First-principles data

| formula | symmetry | case | theory | remark | result | measured |
|---|---|---|---|---|---|---|
| GaAlSb2 | P-4m2 | - | r2SCAN+rVV10 | - | volume per atom 28.9 A^3/atom | - |
| AgNiF5 | C2/c | - | r2SCAN+U | - | density ρ 4.71 g/cm^3; energy relative to competing phases 9 meV per atom | - |
| Mg2RhAl4Ge2 | I4/mmm | - | r2SCAN meta-GGA | - | electrical resistivity at 300 K 28.7 μΩ·cm | - |
| Sn4TeS3 | Pm | - | strained cells' stresses (r2SCAN+rVV10) | - | longitudinal elastic modulus (AMSET input) 58 GPa | - |
| Pb2IClF2 | P4mm | - | r2SCAN, static, by perturbation theory | - | maximum static SHG coefficient for parallel polarizations 19.53 pm/V; powder average of the second-order non-linear coefficient d at zero frequency 10.17 pm/V | - |
| antiperovskite Ti3InC | Pm-3m | - | phonons alone in r2SCAN, at 300 K | - | electron λ_mfp (300 K, r2SCAN, any SOC correction applied) 4.0 nm; phonon contribution to the electrical resistivity at 300 K at the r2SCAN level, with any spin-orbit coupling (SOC) correction included 43.34 μΩ·cm | - |
| hexagonal MnPtGa | P6_3/mmc | (0001) slab | r2SCAN meta-GGA | - | E_surf 1.25 J m-2 | - |
| L10 FePd | P4/mmm | - | r2SCAN meta-GGA | - | highest magnetic moment on any atom 3.27 Bohr magnetons; net magnetization 1.49 T; absolute DOS spin polarization at E_F 59 %; energetic preference for ferromagnetism over the lowest-lying alternative ordering 88 meV per magnetic atom | ordered moment 3.01 μB (for Fe, extrapolated from room temperature to 0 K, by neutron diffraction); FePd (L1_0, P4/mmm): saturation magnetisation 1.382 T (298 K) |
| Ag2AlBS4 | I-4 | - | TASK | - | computed difference between the minimum direct gap and the fundamental gap with the TASK functional 0.17 eV | - |
| Ca2Mg(BO3)2 | C2/m | - | HSE06 hybrid DFT | - | computed direct gap E_g^dir 6.30 eV | - |
| Ca2NdTaO6 | Pc | - | r2SCAN meta-GGA | 4f moments left out | net spin moment 0.00 μ_B/atom | - |
| Li2CaBr4 | C2/m | - | r2SCAN meta-GGA | - | elastic shear modulus 8 GPa; E 20 GPa | - |
| Zn2WO4 | C2/c | - | HSE06 hybrid DFT | - | computed bandgap energy 1.88 eV | - |
| SmPd2Pt3 | P6/mmm | - | r2SCAN, with independent particles | - | thin-film extinction coefficient (k) at λ = 365 nm 2.81; 365 nm refractive index (RI) of the film 1.83 | - |
| LaMoO4 | I4_1/a | (112) slab | r2SCAN meta-GGA | perhaps lowered by a distortion | E_surf 0.79 J m-2 | - |
| MgHgS2 | P-4m2 | temperature: 300, mass of: Hg, mass: 69.7 | Boltzmann equation in r2SCAN+rVV10, with Hg's mass set to 69.7 | - | relative coherence contribution to the lattice thermal conductivity at 300 K (BTE, r2SCAN, one element's mass changed) 5.42 %; 4-phonon to total scattering rate ratio τ_4ph⁻¹/τ_tot⁻¹ for heat-carrying modes with one element's mass rescaled (phonon BTE, r2SCAN, 300 K) 35.8 %; mean free path Λ_50 at which the normalized cumulative κ_lat reaches 0.5 (r²SCAN BTE, one element's mass modified, T = 300 K) 9.4 nm; BTE-calculated LTC along the a axis at 300 K using r2SCAN with one element assigned a different mass 3.21 W/m·K; κ_l,b (300 K, BTE, r2SCAN, mass substitution on one element) 3.21 W/m·K; κ_L along c at 300 K (r2SCAN BTE, mass of one atomic species changed) 1.91 W/m·K | - |
| NiPt3O6 | Pbam | - | Boltzmann equation in r2SCAN+U | - | relative contribution of phonon coherences to the lattice thermal conductivity at 300 K (BTE, r2SCAN+U) 0.70 %; average phonon linewidth-to-frequency ratio at 300 K from the Boltzmann transport equation with r2SCAN+U 0.81 % | - |
| CsTbTe4 | P4/nbm | - | r2SCAN meta-GGA | - | formation energy -1.13 eV/atom | - |
| NiVO4 | C2/m | - | HSE06 hybrid DFT | - | volume per atom 11.1 A^3/atom | - |
| AgUF6 | P4_2/mcm | - | r2SCAN+U | the magnetic order is undecided | net spin moment 0.00 μ_B/atom | - |
| Sr2ZnSi2O7 | P-421m | - | r2SCAN with the gap of HSE06, with independent particles | - | thin-film extinction coefficient (k) at λ = 193 nm 0.02; 193 nm refractive index (RI) of the film 1.88 | - |
| CaAu2O4 | I4_1/a | - | r2SCAN+U | - | density ρ 9.09 g/cm^3; energy relative to competing phases -215 meV per atom | - |
| Na2HgO2 | I4/mmm | - | the Bethe-Salpeter equation (on r2SCAN's bands) | - | Bethe-Salpeter binding energy E_b of the first singlet exciton 0.897 eV; energy difference ΔE between the first non-dark singlet state and the lowest singlet state 808 meV | - |
| Si2TeSe | R-3m | - | Meep, on r2SCAN | - | extinction ratio of the wire grid at 248 nm 14.5 dB; transmission of the wire grid at 248 nm 44 % | - |
| FeAs4 | C2/m | - | r2SCAN meta-GGA | - | maximum directional lattice thermal conductivity at 300 K from the Boltzmann transport equation with r2SCAN 28.94 W/m·K | - |
| weberite-type Ba2U2O7 | - | (100) slab | r2SCAN meta-GGA | may be polar | E_surf 1.04 J m-2 | - |
| Sn2O3 | R-3 | - | r2SCAN meta-GGA | - | mean screening shift of the O 1s core level 1.45 eV | - |
| Ag2BeGeO4 | I-4 | - | HSE06, of the electrons alone, at long wavelengths | - | double refraction 0.026; index of refraction (n) 1.978 | - |
| BaLu2O4 | Pnma | - | r2SCAN meta-GGA | - | volume per atom 14.9 A^3/atom | - |
| Ag2HgSiTeS3 | Cm | (110) surface | r2SCAN+rVV10 | - | E_surf 0.43 J m-2 | - |
| Na4Mn5O12 | C2/c | - | r2SCAN meta-GGA | - | computed bandgap energy 1.58 eV | - |
| Hf3AlN | Cmcm | - | the Boltzmann equation for a metal (r2SCAN, scaled by Ziman's formula, with PBEsol's spin-orbit correction) | - | ρ_ph(77 K) from Ziman's formula (r2SCAN, with any SOC correction) 4.78 μΩ·cm | - |